{"compound": "rhombohedral Zn4SSe2Te", "space_group": "#160", "method": "DFT-PBEsol", "electron effective mass [m_e]": 0.09}
{"compound": "trirutile-type MgBi2O6", "system": "Zn_Mg, 1 of 4 replaced", "method": "r²SCAN0", "calculated maximum gap around the Fermi energy [eV]": 2.212, "calculated HOMO-LUMO gap [eV]": 2.212, "lab value": "undoped MgBi2O6 (trirutile, P42/mnm): band gap 1.66 eV (powder, UV-Vis diffuse reflectance)"}
{"compound": "monoclinic CsRbAuP", "space_group": "#11", "system": "neutral Va_Rb, 32-atom simulation cell", "method": "DFT-HSE06", "remark": "doubtful", "total spin moment ms of the cell [Bohr magnetons]": 1}
{"compound": "CaPtSi", "space_group": "Pnma", "system": "(010) surface, 6.5 Å film", "method": "DFT-r2SCAN", "average nearest-neighbor distance [Å]": 2.592, "geometric slab thickness excluding atomic radii [Å]": 4.738, "smallest interatomic separation [Å]": 2.392}
{"compound": "Ta5Rh", "space_group": "Cmmm", "system": "(010) surface, 6.8 Å film", "method": "r²SCAN+SOC", "density of states N(E) averaged over approximately EF ± 0.2 eV [states/eV per atom]": 1.008}
{"compound": "tetragonal Sr3SiO5", "space_group": "#140", "system": "Pb_Sr (10-fold site), 1 of 12 replaced", "method": "MACE-MPA-0 (machine-learned potential)", "substitution energy E_sub [eV]": 3.9}
{"compound": "orthorhombic GeO", "space_group": "#29", "system": "atomically thin sheet, 2 layers thick", "method": "r²SCAN+rVV10", "electron affinity χ [eV]": 2.9}
{"compound": "hexagonal Mg2RhSi", "space_group": "#194", "system": "neutral Va_Si, relative to the pure elements, supercell of 32 atoms", "method": "DFT-HSE06", "remark": "doubtful: it includes the strain energy of another functional's geometry", "E_f [eV]": 2.7}